LaCuOTe (space group P4/nmm) by HSE06 -> formation energy from the elements -2.08 eV atom⁻¹
La5Te5S2 (space group C2/m) by r2SCAN+rVV10 -> formation energy from the elements -2.04 eV atom⁻¹
Mg2InN (space group Pmmn) by HSE06 -> formation energy from the elements -0.46 eV atom⁻¹
Sr4GaSn3 (space group #38) by r²SCAN -> formation energy from the elements -0.75 eV atom⁻¹
WTe3O12 (space group R-3) by r2SCAN+rVV10 -> formation energy from the elements -1.36 eV atom⁻¹
FeIr (space group Pmma), no spin by r²SCAN -> formation energy from the elements 0.26 eV atom⁻¹
BiSc3Te2 (space group #166) by r²SCAN -> formation energy from the elements -1.18 eV atom⁻¹
Hg2SnGeP4 (space group I-4) by r²SCAN -> formation energy from the elements -0.01 eV atom⁻¹
Ba3CoO5 (space group #140) by r²SCAN -> formation energy from the elements -2.41 eV atom⁻¹
ZnBeO2 (space group #33) by r2SCAN+rVV10 -> formation energy from the elements -2.32 eV atom⁻¹
Hf5Bi4 (space group P63/mcm) by r2SCAN+rVV10 -> formation energy from the elements -0.14 eV atom⁻¹
rhombohedral Al4C3 (space group R-3m) by r²SCAN -> formation energy from the elements -0.22 eV atom⁻¹; vs experiment: formation enthalpy -208 kJ/mol (powder, 298.15 K, oxygen bomb combustion calorimetry)
Mg2AgAlPo4 (space group #121) by r²SCAN -> formation energy from the elements -0.48 eV atom⁻¹
delta1-lithium zinc phosphate by r²SCAN -> formation energy from the elements -2.33 eV atom⁻¹
AuSbAs (space group #198) by r²SCAN -> formation energy from the elements -0.02 eV atom⁻¹
Hf3Si (space group #86) by r²SCAN -> formation energy from the elements -0.55 eV atom⁻¹
Y6Ga2Al (space group #71) by r²SCAN -> formation energy from the elements -0.48 eV atom⁻¹
CdSnGeAsP (space group #1) by r2SCAN+rVV10 -> formation energy from the elements -0.06 eV atom⁻¹
cubic rubidium nickel fluoride (space group #221) by r2SCAN+U -> formation energy from the elements -2.65 eV atom⁻¹
MgAl2GeN4 (space group #121) by r²SCAN -> formation energy from the elements -1.15 eV atom⁻¹
NiIrSbO6 (space group P42nm) by r2SCAN+U -> formation energy from the elements -1.30 eV atom⁻¹
bismuth telluride (Bi2Te3) (space group #12) by r2SCAN+rVV10 -> formation energy from the elements -0.20 eV atom⁻¹; vs experiment: Bi2Te3 (R-3m): formation enthalpy -78.24 kJ/mol, or -0.1622 eV/atom (298 K)
In2C4As2N2H16S7 (space group C2/c) by r2SCAN+rVV10 -> formation energy from the elements -0.31 eV atom⁻¹
CaSiTeO6 (space group #149) by revTPSS -> formation energy from the elements -2.19 eV atom⁻¹
MoCr3 (space group Cmcm) by LDA -> formation energy from the elements 0.07 eV atom⁻¹
RbBaTaS4 (space group #62) by r2SCAN+rVV10 -> formation energy from the elements -1.74 eV atom⁻¹
Zr5AlSn2 (space group #140) by PBEsol -> formation energy from the elements -0.58 eV atom⁻¹
Ca3Ti2O7 (space group Cmcm) by r²SCAN -> formation energy from the elements -3.39 eV atom⁻¹; vs experiment: Ca3Ti2O7 (Cmc21): formation enthalpy -3999.1 kJ/mol (298 K)
Ba2MnS3 (space group Pnma) by r²SCAN -> formation energy from the elements -2.03 eV atom⁻¹
Mo2S3 (space group P21/m) by PBEsol -> formation energy from the elements -0.82 eV atom⁻¹; vs experiment: formation enthalpy -407 kJ/mol (298 K)
NbRhGe (space group #62) by r²SCAN -> formation energy from the elements -0.67 eV atom⁻¹
SrPd4As2 (space group P42/mnm) by r²SCAN -> formation energy from the elements -0.70 eV atom⁻¹